DFT results

PBEsol+SOC run on Na2MoBr6 (R-3), -1.5% uniaxial strain along [11-20] finished: calculated E_gap = 0.00 eV
r2SCAN meta-GGA run on CsI2 (C2/m) (remark: without LO-TO splitting) finished: highest Γ-point phonon frequency = 155 cm⁻¹
r2SCAN meta-GGA run on MgTeO4 (I-4) finished: me* = 0.74 m0
r2SCAN+D3(BJ) run on Sc2S (P4/nmm), (100)-plane biaxial strain: +0.75% finished: electronic density of states near the Fermi level (within about 0.2 eV) = 0.689 states/eV per atom, E_strained − E_unstrained = 0.948 meV per atom, ⟨σ∥⟩ (tension positive) = 0.986 GPa
r2SCAN meta-GGA run on LaYCN2O2 (P3m1) finished: average volume per atom = 15.3 Å³ per atom
r2SCAN+D3(BJ) run on indium antimonide (P4/nmm), lattice fixed to that of InBi (remark: without LO-TO splitting) finished: highest Γ-point phonon frequency = 157 cm⁻¹ [expt.: unstrained InSb (zinc blende, F-43m): highest zone-centre phonon 180 cm⁻¹ (Raman spectroscopy)]
HSE06 hybrid DFT run on Ti6GeSi2 (P-62m) finished: calculated E_gap = 0.00 eV
DFT-LDA run on Zr2Se (P63/mmc) (remark: without LO-TO splitting) finished: highest Γ-point phonon frequency = 254 cm⁻¹
r2SCAN meta-GGA run on RbCsZn2As2 (P-3m1) finished: average volume per atom = 29.6 Å³ per atom
HSE06 hybrid DFT run on ScCoFeGe2 (F222) (remark: doubtful: a missing or small moment may come from starting with too little spin, or none) finished: electronic density of states near the Fermi level (within about 0.4 eV) = 0.327 states/eV per atom
r2SCAN meta-GGA run on SrCdOTe (Cmc21) finished: E_form = -1.69 eV/atom
DFT (PBEsol) run on KCl2 (I4/mmm) finished: E_form = -1.37 eV/atom
mBEEF run on BaSnTe2 (R-3m) finished: E_form = -1.07 eV/atom
HISS run on RbYIn2F6 (R3) finished: calculated E_gap = 4.51 eV
HSEsol run on EuPd2Pt2Ag (Imm2) finished: calculated E_gap = 0.00 eV
DD-r2SCANH run on cadmium diphosphide (I4122) finished: calculated smallest valence-to-conduction band gap at the same k-point = 2.189 eV [expt.: CdP2 (P43212): band gap 2.02 eV (single crystal, 293 K)]
HSE06 hybrid DFT run on Ti4PtCu (P4/mmm) finished: E_form = -0.43 eV/atom
r2SCAN meta-GGA run on ZrNb3C2P2 (P3m1), lattice fixed to that of TiNb3C2P2 (remark: without LO-TO splitting) finished: highest Γ-point phonon frequency = 638 cm⁻¹
r2SCAN meta-GGA run on TaNi6Ga (P4/mmm) finished: basal-plane resistivity due to electron-phonon scattering at room temperature = 16.34 micro-ohm cm, phonon-induced electrical resistivity in the c direction at room temperature = 20.86 micro-ohm cm, electron-phonon mass enhancement parameter λ = 0.080, electron mean free path (EMFP) at room temperature = 24.95 nm
PET-OMat-S (machine-learned potential) run on Ba2IrNiO6 (Fm-3m), (001)-plane biaxial strain: +1% finished: E_strained − E_unstrained = 1.788 meV per atom, ⟨σ∥⟩ (tension positive) = 2.017 GPa
r2SCAN meta-GGA run on L12 Mg3In finished: ρ(300 K) = 6.2 micro-ohm cm
r2SCAN meta-GGA run on Ti3Sn (Pm-3m) finished: average volume per atom = 17.9 Å³ per atom
HSE06 hybrid DFT run on InAl2B2N5 (Imm2), ε_[001] = +1.5%, uniaxial finished: largest N–ligand distance in the first coordination shell = 2.107 angstrom, mean transverse normal strain = -0.447 %
r2SCAN meta-GGA run on NaLiHfF6 (P312) (remark: without LO-TO splitting) finished: highest Γ-point phonon frequency = 588 cm⁻¹